Computed values

Task: estimate the PBEsol result for Ca₃Nb₂O₈ (space group R3̄m, no. 166).
Answer: theoretical electronic band gap 4.13 eV

Task: estimate the EAM (force field) result for FeCo₃Ni₃ (space group Cm, no. 8).
Answer: bulk modulus B 170 GPa

Task: estimate the DD-r²SCANH result for niobium pentafluoride (NbF₅) (space group P4/n, no. 85).
Answer: theoretical electronic band gap 10.22 eV

Q: What does PBEsol give for CeLi2In (space group P4/mmm) (remark: without LO-TO splitting)?
A: The highest Γ-point phonon frequency is 347 cm-1.

Task: estimate the optB88-vdW result for Sr₂NiO₄ (space group Fd3̄m, no. 227).
Answer: net magnetic moment μ 0.57 μB per atom

Task: estimate the SG4 result for Ti₂GeAs₃ (space group P4̄m2, no. 115).
Answer: ΔHf -0.70 eV per atom

Task: estimate the r2SCAN result for carbon dioxide (CO₂) (space group Pbcn, no. 60) (remark: doubtful: it includes the strain energy of another functional's geometry).
Answer: relative energy vs. the P42/mnm polymorph 4.07 meV/atom

Q: What does MGGAC give for n-butane (C₄H₁₀) (-2.4% (001) biaxial strain) (remark: doubtful)?
A: The mh* (harmonic average over directions) is 3.019 m_0.

Task: estimate the r2SCAN result for NbMoPt6 (space group P4/mmm).
Answer: mean density of states in a window of roughly ±0.2 eV centred on EF 0.674 states/eV per atom, spin polarisation in the vicinity of the Fermi level 71.19 % and largest on-site spin moment 1.914 μ_B

Task: estimate the TPSS result for MnCo₃Ga₂ (space group P3̄m1, no. 164) (under an applied pressure of 6 GPa).
Answer: mean density of states in a window of roughly ±0.4 eV centred on EF 0.579 states/eV per atom, spin polarisation in the vicinity of the Fermi level 41.53 % and largest on-site spin moment 2.875 μ_B

Task: estimate the MS1 result for Sr₂Au₆In (space group Fm3̄m, no. 225).
Answer: ΔHf -0.55 eV per atom

Task: estimate the r²SCAN+rVV10 result for Nb₂SSeTe₂ (space group P3m1, no. 156) (ordered P3m1 structure with 10% unlike-atom pairs).
Answer: atomic volume 24.1 A^3/atom

Q: What does PBEsol give for Sr₂RhMnN (space group P4/mmm, no. 123)?
A: The ΔHf is -0.06 eV per atom.

Task: estimate the MACE-MPA-0+D3(BJ) (machine-learned potential) result for C9H8BrNO (space group P-1) (at 8 GPa) (remark: without LO-TO splitting).
Answer: highest Γ-point phonon frequency 3238 cm-1

Q: What does HSE06 give for indium bismuthide (InBi) (space group P6̄m2, no. 187) (-1% strain applied along the [0001] axis) (remark: doubtful)?
A: The strain energy is 1.013 meV/atom.

As measured, Ni3Sn (P63/mmc) at ambient pressure has a band gap of 0 eV (a metal, no gap).
Task: estimate the HSE06 result for hexagonal Ni₃Sn (under an applied pressure of 2 GPa).
Answer: theoretical electronic band gap 0.00 eV

Q: What does r2SCAN give for Al3B4N6As (space group R3m) (-0.8% biaxial strain in the (0001) plane)?
A: The atomic volume is 8.9 A^3/atom.

Q: What does r2SCAN give for SrRhF6 (space group R-3m)?
A: The mean density of states in a window of roughly ±0.2 eV centred on EF is 0.639 states/eV per atom, the spin polarisation in the vicinity of the Fermi level is -99.99 % and the largest on-site spin moment is 0.675 μ_B.

Experiment gives MnCoSi (Pnma) an ordered moment of 3 μB (TiNiSi type, for Mn, approximate).
Task: estimate the AM05+SOC result for TiNiSi-type MnCoSi.
Answer: mean density of states in a window of roughly ±0.4 eV centred on EF 0.741 states/eV per atom, largest on-site spin moment 2.718 μ_B and maximum absolute m_orb over all atomic sites 0.030 μ_B

Task: estimate the HSE06 result for RuPd₂Si₄ (space group R3̄m, no. 166) (in the unit cell of RuNi₂Si₄).
Answer: mean density of states in a window of roughly ±0.2 eV centred on EF 0.274 states/eV per atom

Task: estimate the Stillinger-Weber (force field) result for Hg₃Zn₅S₆Se₂ (space group P3m1, no. 156).
Answer: shear modulus (VRH average) 26.47 GPa, isotropic Young's modulus in the Voigt–Reuss–Hill (VRH) scheme 71.41 GPa, elastic stiffness c11 112.8 GPa, elastic stiffness c12 60.20 GPa, elastic stiffness c13 59.13 GPa and elastic stiffness c33 126.0 GPa

Task: estimate the PBEsol result for PbSeS (space group P2/m).
Answer: atomic volume 28.8 A^3/atom

As measured, C20H20AsF6O4S12 (P-1) has a = 5.752, b = 9.428, c = 15.874 Å (single crystal, 293 K, single-crystal X-ray diffraction, on the paper's own axes).
Q: What does rVV10 give for C₂₀H₂₀AsF₆O₄S₁₂ (space group P1̄, no. 2)?
A: The lattice constant a is 5.542 Å, the lattice parameter b is 9.398 Å, the unit cell dimension c is 15.69 Å, the density is 2.000 g/cm^3, the mean nearest-neighbour distance is 1.353 Å and the minimum first-shell distance around H is 1.093 Å.

Q: What does PBEsol give for BaZrIrAl (space group F-43m) (remark: doubtful: the cell is unstable against strain in DFT)?
A: The elastic stiffness c11 is 142.5 GPa, the elastic stiffness c12 is 88.95 GPa and the elastic stiffness c44 is -5.49 GPa.

Task: estimate the PBEsol result for TiAl3-type TaPd₃.
Answer: θD^el 363.3 K

Measurements on unstrained C13H10N4O5 (C2) find a volume of 9.89 Å³/atom (120 K, diffraction).
Q: What does HSE06+D3 give for C13H10N4O5 (space group C2) (-3% biaxial strain in the (010) plane)?
A: The atomic volume is 9.5 A^3/atom.

Task: estimate the r²SCANh result for RbLiHfF6 (space group P312) (on the lattice of RbLiTiF6).
Answer: theoretical direct gap Eg,dir 9.469 eV

Q: What does PBEsol give for Ca₃Cu₂Hg₂P₄ (space group P3̄m1, no. 164)?
A: The lowest zone-center optical phonon frequency (negative if imaginary) is 34.66 cm-1.

Measurements on unstrained ZnTiO3 (R-3) find a density of 5.12 g/cm³ (298 K). Measurements on unstrained ZnTiO3 (ilmenite, R-3) find a = 5.08, c = 13.933 Å.
Q: What does HSE06 give for hexagonal zinc metatitanate (+1% (0001) biaxial strain)?
A: The lattice constant a is 5.124 Å, the unit cell dimension c is 13.82 Å, the density is 5.112 g/cm^3, the mean nearest-neighbour distance is 1.909 Å, the minimum first-shell distance around O is 1.876 Å and the largest O–ligand distance in the first coordination shell is 2.261 Å.

Q: What does SevenNet-l3i5 (machine-learned potential) give for TiNb₇ (space group P4/mmm, no. 123)?
A: The elastic stiffness c11 is 178.0 GPa, the elastic stiffness c12 is 179.7 GPa, the elastic stiffness c13 is 144.5 GPa, the elastic stiffness c33 is 206.5 GPa and the elastic stiffness c44 is -2.71 GPa.

Q: What does HISS give for MoRu₄Al₃ (space group P4/mmm, no. 123) (remark: without LO-TO splitting)?
A: The highest Γ-point phonon frequency is 404 cm-1.

Task: estimate the PBEsol result for BaSi₇P₁₀ (space group P1, no. 1).
Answer: mh* (harmonic average over directions) 0.841 m_0